Simulation summary

r²SCAN run on Cs4RbAuO2Se (No. 123) finished: elastic modulus C33 = 52.67 GPa, elastic modulus C44 = 6.02 GPa, ν_VRH = 0.323, polycrystalline longitudinal sound velocity = 2.679 km s⁻¹, shear sound speed (polycrystalline) = 1.370 km s⁻¹, Debye temperature from elastic constants = 137.5 K
r2SCAN+D3(BJ) run on ReSTe (P63mc) finished: elastic modulus C33 = 58.67 GPa, elastic modulus C44 = 16.73 GPa, ν_VRH = 0.269
HSE run on MoAu3 (No. 166) finished: elastic modulus C33 = 244.8 GPa, elastic modulus C44 = 31.03 GPa, ν_VRH = 0.426, polycrystalline longitudinal sound velocity = 3.571 km s⁻¹, shear sound speed (polycrystalline) = 1.282 km s⁻¹, Debye temperature from elastic constants = 169.2 K
GGA-PBEsol run on Nb2CuCS2 (No. 156) finished: elastic modulus C33 = 316.8 GPa, elastic modulus C44 = 71.17 GPa, ν_VRH = 0.301, polycrystalline longitudinal sound velocity = 6.669 km s⁻¹, shear sound speed (polycrystalline) = 3.556 km s⁻¹, Debye temperature from elastic constants = 487.7 K
GGA-PBEsol run on Ba2SrAlO (No. 123) finished: elastic modulus C33 = 66.86 GPa, elastic modulus C44 = 26.08 GPa, ν_VRH = 0.255, polycrystalline longitudinal sound velocity = 3.880 km s⁻¹, shear sound speed (polycrystalline) = 2.225 km s⁻¹, Debye temperature from elastic constants = 237.6 K
AM05 run on chalcopyrite CuAlSe2 finished: elastic modulus C33 = 97.63 GPa, elastic modulus C44 = 37.40 GPa, ν_VRH = 0.335, polycrystalline longitudinal sound velocity = 4.802 km s⁻¹, shear sound speed (polycrystalline) = 2.394 km s⁻¹, Debye temperature from elastic constants = 286.7 K
r²SCAN run on PbTe2 (No. 140) finished: elastic modulus C33 = 54.73 GPa, elastic modulus C44 = 19.86 GPa, ν_VRH = 0.329, polycrystalline longitudinal sound velocity = 2.852 km s⁻¹, shear sound speed (polycrystalline) = 1.440 km s⁻¹, Debye temperature from elastic constants = 149.0 K
r2SCAN+rVV10 run on RbInBiH (No. 156) finished: elastic modulus C33 = 21.99 GPa, elastic modulus C44 = 14.80 GPa, ν_VRH = 0.239, polycrystalline longitudinal sound velocity = 2.691 km s⁻¹, shear sound speed (polycrystalline) = 1.575 km s⁻¹, Debye temperature from elastic constants = 166.8 K
GGA-PBEsol run on Be2Zn5S7 (No. 160) finished: elastic modulus C33 = 170.6 GPa, elastic modulus C44 = 33.28 GPa, ν_VRH = 0.297, polycrystalline longitudinal sound velocity = 5.944 km s⁻¹, shear sound speed (polycrystalline) = 3.194 km s⁻¹, Debye temperature from elastic constants = 406.7 K
GGA-PBEsol run on BaF2 (No. 129) finished: elastic modulus C33 = 119.2 GPa, elastic modulus C44 = 20.20 GPa, ν_VRH = 0.330, polycrystalline longitudinal sound velocity = 3.950 km s⁻¹, shear sound speed (polycrystalline) = 1.988 km s⁻¹, Debye temperature from elastic constants = 254.9 K; vs experiment: BaF2 (Fm-3m): Debye temperature = 282 K (from elastic constants, ultrasonic elastic constants at low temperature); BaF2 (fluorite, Fm-3m): longitudinal speed of sound = 4.342 km/s (298 K, Hill average, pulse superposition), transverse speed of sound = 2.28 km/s (polycrystal); BaF2 (phase not stated): Poisson's ratio = 0.31 (195 K, Hill average of single-crystal elastic constants)
r²SCAN run on TaNiGa2 (No. 123) finished: elastic modulus C33 = 270.6 GPa, elastic modulus C44 = 99.67 GPa, ν_VRH = 0.297, polycrystalline longitudinal sound velocity = 5.056 km s⁻¹, shear sound speed (polycrystalline) = 2.717 km s⁻¹, Debye temperature from elastic constants = 373.0 K
r²SCAN run on Ga3Al3P4Sb2 (No. 156), lattice fixed to that of Ga3Al3P4As2 finished: elastic modulus C33 = 194.6 GPa, elastic modulus C44 = 37.93 GPa, ν_VRH = 0.309, polycrystalline longitudinal sound velocity = 6.189 km s⁻¹, shear sound speed (polycrystalline) = 3.253 km s⁻¹, Debye temperature from elastic constants = 391.4 K
r²SCAN run on TaCoGe2 (No. 129) finished: elastic modulus C33 = 270.2 GPa, elastic modulus C44 = 122.8 GPa, ν_VRH = 0.256, polycrystalline longitudinal sound velocity = 5.396 km s⁻¹, shear sound speed (polycrystalline) = 3.090 km s⁻¹, Debye temperature from elastic constants = 418.7 K
r²SCAN run on Zr6WPd (No. 139), lattice fixed to that of Nb6WPd finished: elastic modulus C33 = 242.5 GPa, elastic modulus C44 = 67.83 GPa, ν_VRH = 0.392, polycrystalline longitudinal sound velocity = 5.123 km s⁻¹, shear sound speed (polycrystalline) = 2.160 km s⁻¹, Debye temperature from elastic constants = 280.9 K
r²SCAN run on Au2PdSn4 (No. 166) finished: elastic modulus C33 = 120.3 GPa, elastic modulus C44 = 14.20 GPa, ν_VRH = 0.405, polycrystalline longitudinal sound velocity = 3.272 km s⁻¹, shear sound speed (polycrystalline) = 1.308 km s⁻¹, Debye temperature from elastic constants = 155.1 K
GGA-PBEsol run on Li3AcSb2 (No. 164), lattice fixed to that of Li3AcBi2 finished: elastic modulus C33 = 76.53 GPa, elastic modulus C44 = 26.83 GPa, ν_VRH = 0.190, polycrystalline longitudinal sound velocity = 3.572 km s⁻¹, shear sound speed (polycrystalline) = 2.211 km s⁻¹, Debye temperature from elastic constants = 248.1 K